DFT results

HISS gives Ta3Mg in P4/mmm a lowest zone-centre optic mode frequency (negative when imaginary) of 110.5 1/cm. DFT-PBEsol gives TaSi₅C₆ in P3m1 an E_f of -0.11 eV per atom. DFT-r2SCAN gives ordered Ba₀.₂₅Sr₀.₅Ca₀.₂₅Se in P2/m (remark: without LO-TO splitting) a highest phonon wavenumber at q = 0 (without LO–TO splitting) of 187 1/cm. DFT-PBEsol gives AlS in Pnnm a cell volume per atom of 22.6 Å^3/atom. DFT (LDA) predicts that MgSnO₂ in I4mm (+1% (100) biaxial strain) (remark: without LO-TO splitting) has a highest phonon wavenumber at q = 0 (without LO–TO splitting) of 595 1/cm. DFT-HSE06 predicts that In₄NAs₃ in Amm2 (-0.75% (001) biaxial strain) has a cell volume per atom of 24.6 Å^3/atom. DFT-HSE06 gives Ti₃ReNi₂ in P4/mmm (+3% [100] uniaxial strain, lateral dimensions fixed) (remark: without LO-TO splitting) a highest phonon wavenumber at q = 0 (without LO–TO splitting) of 331 1/cm. DFT-HSE06 predicts that LiTlCl₂ in Cmcm has a shear sound speed (polycrystalline) of 1.316 km s⁻¹ and a Debye temperature derived from elastic moduli of 147.6 K. optPBE-vdW gives NbAs₂ in C2/m (+1% (001) biaxial strain) (remark: without LO-TO splitting) a highest phonon wavenumber at q = 0 (without LO–TO splitting) of 270 1/cm. Experiment gives unstrained NbAs2 (monoclinic, C2/m) a highest zone-centre phonon of 300 cm⁻¹ (single crystal, 10 K, polarized Raman scattering). EAM (force field) gives Co₂PdPtNi₈ in C2/m a cell volume per atom of 11.5 Å^3/atom. r²SCAN+D3(BJ) gives ordered In₀.₂₅Ga₀.₇₅Te₀.₅S₀.₅ in P3m1 (under 1.5 GPa) a volume strain εV of -4.499 %. DFT-PBEsol gives Mo2IrRh in I4/mmm an electron-phonon resistivity at 300 K of 6.7 μΩ cm. OFR2 predicts that RuAl in P4/mmm has a D(E) averaged from about 0.4 eV below to about 0.4 eV above EF of 0.763 states/eV per atom. HSE12s gives Y4SbS3 in I4/mmm (remark: doubtful: the average over energy may be far from the value at the Fermi level itself, and can even change the other way) a D(E) averaged from about 0.2 eV below to about 0.2 eV above EF of 0.373 states/eV per atom. HISS+SOC gives Ga₃B₂P₅ in R3m a theoretical smallest valence-to-conduction band gap at the same k-point of 1.851 eV. DFT-HSE06 predicts that CdZnSn in P6₃mc (remark: doubtful: it includes the strain energy of another functional's geometry) has an E_f of 0.12 eV per atom.